PBE gives a nanosheet of NaNbCl$_6$ (in-plane ε$_{xx}$ = ε$_{yy}$ = +1.5%) a calculated lowest direct bandgap of 2.335 eV.
PET-OMat-S (machine-learned potential) predicts that IrMn (C2/m) (-1.5% biaxial strain in the (001) plane) has a V/N of 13 Å³ per atom. When unstrained IrMn (P4/mmm) is measured, the volume is 13.53 Å³/atom (diffraction).
PBEsol predicts that ordered In$_{0.6}$Ga$_{0.4}$Sb (Cm) has a formation energy of -0.1 eV per atom.
PBE gives FeAs (F$\bar{4}$3m) (remark: without LO-TO splitting) a maximum zone-center phonon frequency (no LO-TO splitting) of 320 cm⁻¹.
PBEsol gives MgAl$_3$ (Cmmm) (ε$_{biax}$ = -3% in the (001) plane) a min. optical phonon freq. at Γ (imag. as negative) of 137.6 cm⁻¹.
PBEsol predicts that TiTaSi$_4$ (C2/m) (ε$_{biax}$ = +0.5% in the (001) plane) has a lattice parameter a of 13.65 Å, a lattice parameter b of 3.543 Å, a c-axis lattice parameter of 7.138 Å, a volumetric mass density of 6.563 g/cm³, an average nearest-neighbor distance ⟨d$_{NN}$⟩ of 2.494 Å and a minimum first-shell distance around Ti of 2.572 Å.
PBE predicts that SrAl$_2$TiO$_6$ (Imm2) has a lattice parameter a of 5.435 Å, a lattice parameter b of 7.486 Å, a c-axis lattice parameter of 5.149 Å, a volumetric mass density of 4.525 g/cm³ and an average nearest-neighbor distance ⟨d$_{NN}$⟩ of 1.929 Å.
r²SCAN gives GaAl$_2$As$_2$Bi (P3m1) (constrained to the GaAl$_2$As$_2$Sb lattice) an average nearest-neighbor distance ⟨d$_{NN}$⟩ of 2.479 Å and an average distance from the Bi site to its 4 nearest neighbors of 2.642 Å.
r²SCAN predicts that AgGa$_3$ (Cmmm) has a formation energy of 0.1 eV per atom.
PBE+D3(BJ) predicts that Re$_{2}$SSe$_{3}$ (P3m1) (on the lattice of W2SSe3) has a N(E) within ~0.2 eV of E$_F$ of 0.849 states/eV per atom.
PBEsol predicts that InGaP2 (Cm) (-0.5% biaxial strain in the (001) plane) has an energy difference ΔE with respect to the unstrained lattice of 0.506 meV atom⁻¹ and an average in-plane stress (tensile positive) of -0.660 GPa.
r²SCAN predicts that β-Ti has a N(E) within ~0.2 eV of E$_F$ of 2.203 states/eV per atom, an avg. Fermi velocity v$_F$ of 2.969 10⁵ m/s and an energy with respect to the hexagonal close-packed structure of 136.8 meV atom⁻¹.
PET-MAD-S 1.6 (machine-learned potential) predicts that cubic BaCl2 (Fm-3m) has a V/N of 33 Å³ per atom. In the lab, it shows a volume of 32.95 Å³/atom (diffraction).
PBE gives TiV$_2$MoN$_4$ (P3m1) (ordered P3m1 structure with 4% unlike-atom pairs) a N(E) within ~0.4 eV of E$_F$ of 0.431 states/eV per atom.
PET-OMAD-S (machine-learned potential) predicts that PdTe2 (P-3m1) (-3% biaxial strain in the (0001) plane, other dimensions held) has a min. optical phonon freq. at Γ (imag. as negative) of 86.05 cm⁻¹.
MACE-MPA-0 (machine-learned potential) predicts that Pd3Ru3GeSi2 (P-6) has a formation energy of -0.4 eV per atom.
PBE predicts that MgCdZn2O4 (P3m1) (+2.25% biaxial strain in the (11-20) plane) has a lattice parameter a of 3.390 Å, a c-axis lattice parameter of 11.24 Å, a volumetric mass density of 5.035 g/cm³, an average nearest-neighbor distance ⟨d$_{NN}$⟩ of 2.031 Å, a minimum first-shell distance around O of 1.996 Å and a distance from oxygen to the furthest atom in its first coordination sphere of 2.267 Å.
LDA (VWN) gives B1 PbSe (R3m starting geometry) a calculated lowest direct bandgap of 0.215 eV. In the lab, PbSe (Fm-3m) shows a smallest direct gap of 0.29 eV (rocksalt, 300 K, direct).
GFN1-xTB (tight binding) predicts that Sn3Ge3Si4 (Imm2) (+1.5% biaxial strain in the (001) plane, other dimensions held) has an energy difference ΔE with respect to the unstrained lattice of 5.280 meV atom⁻¹ and an average in-plane stress (tensile positive) of 2.131 GPa.
rev-vdW-DF2 predicts that AlB2Sb3 (Cmcm) has a V/N of 21 Å³ per atom.
r²SCAN predicts that cubic perovskite KZnF$_3$ (uniaxial strain ∥ [001]: -2.25%, transverse dimensions constant) has an energy difference ΔE with respect to the unstrained lattice of 3.932 meV atom⁻¹ and a uniaxial stress (tension positive) of -3.914 GPa.
PBEsol gives W4MoC5 (Cm) (-1% uniaxial strain along [010]) a calculated E$_{gap}$ of 0.0 eV.
PBEsol gives BaSrTi2O6 (Fm-3m) (+2.4% biaxial strain in the (001) plane) an energy difference ΔE with respect to the unstrained lattice of 14.79 meV atom⁻¹ and an average in-plane stress (tensile positive) of 7.812 GPa.
r²SCAN gives a sheet of BiSbSeTe2 (+3% uniaxial strain along a shortest lattice vector, other dimensions held) an E$_{vac}$ − E$_{VBM}$ of 5.4 eV.
HSE06 gives ordered Si$_{0.5}$Ge$_{0.5}$ (P$\bar{6}$m2) a calculated E$_{gap}$ of 0.7 eV. Experimentally, Si0.5Ge0.5 (alloy, amorphous) has an optical gap of 1.45 eV (film, hydrogenated a-Si,Ge:H, about 50 at.% Ge, glow discharge, Tauc plot).
PBE gives ilmenite TiFeO$_3$ (R$\bar{3}$) (ε$_{biax}$ = +1.2% in the (0001) plane) a N(E) within ~0.2 eV of E$_F$ of 0.442 states/eV per atom, a spin polarization ratio near the Fermi energy of -100 %, a largest on-site spin moment of 3.588 μ_B, an energy difference ΔE with respect to the unstrained lattice of 2.957 meV atom⁻¹ and an average in-plane stress (tensile positive) of 3.998 GPa. As measured, unstrained TiFeO3 (R-3) has an ordered moment of 4 μB (for Fe, approximate, neutron diffraction).
PET-MAD-S 1.6 (machine-learned potential) gives ordered InTe$_{0.5}$S$_{0.5}$ (Fmmm) a min. optical phonon freq. at Γ (imag. as negative) of -45.24 cm⁻¹.
PBE predicts that ordered Sc$_{0.875}$In$_{0.125}$N (R$\bar{3}$m) (sheared by +2.25% between the [0001] and [1$\bar{1}$00] axes) has an energy difference ΔE with respect to the unstrained lattice of 2.268 meV atom⁻¹ and a σ$_{shear}$ of 2.757 GPa.
r²SCAN+rVV10 gives NaBiHf$_2$O$_6$ (R3) (constrained to the NaBiTi$_2$O$_6$ lattice) a calculated lowest direct bandgap of 3.153 eV.
PBEsol predicts that HfZrNi2Al2 (Amm2) has a lattice parameter a of 6.860 Å, a lattice parameter b of 11.83 Å, a c-axis lattice parameter of 6.829 Å, a volumetric mass density of 7.931 g/cm³, an average nearest-neighbor distance ⟨d$_{NN}$⟩ of 2.549 Å and a minimum first-shell distance around Zr of 2.669 Å.
PBEsol predicts that NbWO$_5$ (I4mm) (at 1.5 GPa) has a V/N of 18 Å³ per atom.
PBE gives tetragonal LaOCl (P4/nmm) (+3% biaxial strain in the (001) plane, other dimensions held) an energy difference ΔE with respect to the unstrained lattice of 17.38 meV atom⁻¹ and an average in-plane stress (tensile positive) of 4.547 GPa.